Q: What does r²SCAN give for Nb3W2V [P4/mmm] (remark: without LO-TO splitting)?
A: The highest zone-center phonon frequency is 250 cm⁻¹.

Task: estimate the MACE-MPA-0 (machine-learned potential) result for CrVC [P3m1, trigonal] (remark: without LO-TO splitting).
Answer: highest zone-center phonon frequency 648 cm⁻¹

Task: estimate the r²SCAN result for GaPd2Zr [Fm-3m, cubic] (remark: without LO-TO splitting).
Answer: highest zone-center phonon frequency 181 cm⁻¹

Q: What does r²SCAN give for L12 Ni3Cr (+1% uniaxial strain along [001]) (remark: without LO-TO splitting)?
A: The highest zone-center phonon frequency is 290 cm⁻¹.

Q: What does HSE12s give for PbCdSe2 [Pmc21, orthorhombic] (remark: without LO-TO splitting)?
A: The highest zone-center phonon frequency is 191 cm⁻¹.

Task: estimate the MACE-MPA-0 (machine-learned potential) result for Ni2Sr2Si5Ge [Amm2, orthorhombic] (at 2 GPa) (remark: without LO-TO splitting).
Answer: highest zone-center phonon frequency 344 cm⁻¹

Task: estimate the PBEsol result for GaAgTe2 [R3m, rhombohedral] (on the lattice of AgInTe2) (remark: without LO-TO splitting).
Answer: highest zone-center phonon frequency 192 cm⁻¹

Task: estimate the WC result for D022 Al3Nb (-1.5% uniaxial strain along [100]) (remark: without LO-TO splitting).
Answer: highest zone-center phonon frequency 372 cm⁻¹

Q: What does r²SCAN give for ScCo4Zn [F-43m] (+4.5% uniaxial strain along [111]) (remark: without LO-TO splitting)?
A: The highest zone-center phonon frequency is 353 cm⁻¹.

Task: estimate the r²SCAN result for Cd4SnS5 [I4/mmm] (at 2 GPa) (remark: without LO-TO splitting).
Answer: highest zone-center phonon frequency 278 cm⁻¹

Q: What does r2SCAN+D3(BJ) give for CdI2-type SiS2 (remark: without LO-TO splitting)?
A: The highest zone-center phonon frequency is 579 cm⁻¹.
As measured, SiS2 (bulk chain structure of edge-sharing tetrahedra, Ibam) has a highest zone-centre phonon of 630 cm⁻¹ (Raman).

Q: What does r²SCAN give for InAlO2 [I4mm, tetragonal] (-2% uniaxial strain along [110]) (remark: without LO-TO splitting)?
A: The highest zone-center phonon frequency is 681 cm⁻¹.